1. hafnium nickel germanide (HfNiGe) (P-6m2): LAK mean density of states in a window of roughly ±0.4 eV centred on EF 0.460 states/eV per atom
2. intermetallic InAu2Bi (Amm2): r²SCAN crystallographic density Dx 12.95 g/cm³, average nearest-neighbor distance 2.877 angstrom, lattice parameter a 4.175 angstrom, cell parameter along the b axis 4.043 angstrom, unit-cell parameter c 10.90 angstrom, mean nearest-neighbour (NN) distance of bismuth for a coordination number of 5 2.940 angstrom
3. CLa2MgN (Cmmm), superlattice, 1/1 stacking: rMGGAC mean density of states in a window of roughly ±0.4 eV centred on EF 0.425 states/eV per atom
4. intermetallic LiNbFeSn (F-43m): r²SCAN hole eff. mass (directional harmonic avg.) 0.862 mₑ
5. scandium bismuthide (P6_3/mmc): LAK mean density of states in a window of roughly ±0.4 eV centred on EF 0.232 states/eV per atom
6. Al6BiSbTe4 (P4/mmm), 1 + 1 superlattice: PET-OMAD-S (machine-learned potential) average volume per atom 24.0 A^3/atom
7. SbNbO4 (Cmc21): GGA-PBEsol onset of the high-absorption region (α ≥ 10/μm) 2.837 eV, reflectance at 589 nm 22.66 %, n at 589 nm 2.817, 589 nm extinction coefficient 0.000, n at 193 nm 1.992, 193 nm extinction coefficient 1.270 [expt.: SbNbO4 (stibiocolumbite, Pna21): refractive index 2.4588 (single crystal, at 589 nm, greatest principal value)]
8. O8Si2TiZr (I-4m2), superlattice, 1/1 stacking: HSE06+BSE lowest direct exciton binding energy 0.624 eV, lowest bright exciton energy 3.851 eV, 589 nm refractive index with excitonic contributions included 2.213
9. hafnium tin telluride (HfSnTe4) (P3m1), superlattice, 1/1 stacking: SOGGA mean density of states in a window of roughly ±0.4 eV centred on EF 0.427 states/eV per atom
10. iridium tin sulfide (IrSnS) (P2_1/c): r2SCAN+SOC hole eff. mass (directional harmonic avg.) 0.365 mₑ
11. Co2CuNi2PtSi6 (Pc), superlattice, 2/2 stacking: BLYP mean density of states in a window of roughly ±0.4 eV centred on EF 0.464 states/eV per atom
12. thallium potassium sulfide (TlKS) (Pnma): PET-OMat-S (machine-learned potential) average volume per atom 32.3 A^3/atom
13. B2 VRu (Pm-3m): LDA average volume per atom 12.9 A^3/atom [expt.: volume 13.37 Å³/atom (diffraction)]
14. intermetallic NbPt2 (Immm): r2SCAN+rVV10 mean density of states in a window of roughly ±0.4 eV centred on EF 0.532 states/eV per atom
15. Ce2Se2BrCl (P-4m2), 1 + 1 superlattice: WC magnetic moment per atom 0.32 μ_B/atom
16. V2AlC MAX phase (P63/mmc): GGA-PBEsol mean density of states in a window of roughly ±0.4 eV centred on EF 0.543 states/eV per atom
17. Ir2Mg2TiVZn2 (P-4m2), superlattice, 1/1 stacking: LAK (remark: doubtful: it includes the strain energy of another functional's geometry) enthalpy of formation -0.45 eV per atom
18. BaCoRhAsP (C222), 1 + 1 superlattice: GGA-PBEsol mean density of states in a window of roughly ±0.4 eV centred on EF 0.760 states/eV per atom
19. intermetallic SrAlBi2 (P4/mmm): r2SCAN+D4 average volume per atom 29.2 A^3/atom
20. magnesium cadmium telluride (MgCdTe2) (Pmmn), superlattice, 4/4 stacking: HSE calculated band gap 0.00 eV
21. intermetallic Zr4In2AlGa (Cmmm), superlattice, 1/1 stacking: GGA-PBEsol mean density of states in a window of roughly ±0.4 eV centred on EF 0.690 states/eV per atom
22. La2N2Ni2SiSn (P4mm), superlattice, 1/1 stacking: GGA-PBEsol enthalpy of formation -0.96 eV per atom
23. intermetallic TiW2Mn (P4/nmm): r²SCAN calculated band gap 0.00 eV
24. FeCo2Pt2Pd3 (I4mm), 1 + 1 superlattice: LDA mean density of states in a window of roughly ±0.4 eV centred on EF 1.011 states/eV per atom, spin polarization near the Fermi level -37.63 %, highest spin magnetic moment among all atomic sites 2.929 μB